First-principles data

PBEsol+U gives AlCu2O4Sc [C2/m, monoclinic] a cell volume per atom of 11.2 Å³ per atom.

Experimentally, Pb2ScNbO6 (alloy, Pm-3m) has a band gap of 3.2 eV (optical absorption edge). B3LYP gives lead scandium niobate [P4/mmm, tetragonal] a theoretical band gap of 2.88 eV.